ordered Ga0.8Al0.2N (No. 12) by DFT (PBE) (remark: doubtful) => CBM effective mass 0.26 m_0
EuFe4Ga4Al4 (No. 139) by PBE+U => formation energy from the elements -0.28 eV per atom
B2 IrAl (No. 221) by r2SCAN meta-GGA (remark: doubtful) => D(E) averaged from about 0.2 eV below to about 0.2 eV above E_F 0.207 states/eV per atom, mean magnitude of the group velocity on the Fermi surface 4.197 10⁵ m/s
face-centered cubic Cu by MEAM (force field) => V/N 11.8 Å^3/atom [experiment: volume = 11.81 Å³/atom (diffraction)]
Ge2SiC (No. 8), uniaxially strained by +1.5% along [001] by GFN1-xTB (tight binding) => D(E) averaged from about 0.2 eV below to about 0.2 eV above E_F 0.066 states/eV per atom, strain energy 1.918 meV per atom, applied uniaxial stress (σ > 0 for tension) 2.260 GPa
Ga2AlAs2Sb (No. 44), uniaxially strained by -2.25% along [100] by r2SCAN meta-GGA => lattice parameter a 4.035 Å, b-axis lattice constant 4.133 Å, c lattice constant 17.65 Å, crystallographic density D_x 4.941 g cm⁻³, average nearest-neighbour interatomic distance 2.487 Å, d_min(Ga–first shell) 2.461 Å
Ge3N4 (No. 220) by PW91 => calculated minimum direct energy gap 1.641 eV
Ge2WCrTe6, two-dimensional crystal, ε_biax = +4.8% in plane by rSCAN => magnetic moment per atom 0.59 μB per atom